Calculated properties

formula, space group, case, method, remark, ω_max(Γ) [cm-1], measured
2H-SiC, -, under uniaxial strain of -2% in the [1-100] direction, GGA-PBE, without LO-TO splitting, 823, "unstrained SiC (3-layer polytype, F-43m): highest zone-centre phonon 795 cm⁻¹ (Raman)"
orthorhombic BAl2N3, Immm, -, GGA-PBEsol, without LO-TO splitting, 803, -
HfSSe, -, "two-dimensional (2D) nanosheet, uniaxial strain of -1.6% parallel to the shortest primitive vector", LDA, without LO-TO splitting, 317, -
orthorhombic MoW, Cmmm, with the lattice vectors of TiW, PET-MAD-S 1.6 (machine-learned potential), without LO-TO splitting, 219, -